{"compound": "1T-PtTe2", "system": "(10-10) surface plane, 14.0 Å film", "method": "PBEsol", "theoretical bandgap [eV]": 0.00, "measured": "PtTe2 (layered 1T, P-3m1): band gap = 0.5 eV (monolayer, scanning tunneling spectroscopy)"}
{"compound": "ordered CuBr0.5Cl0.5", "space_group": "P-4m2", "method": "HSEsol", "theoretical bandgap [eV]": 2.21}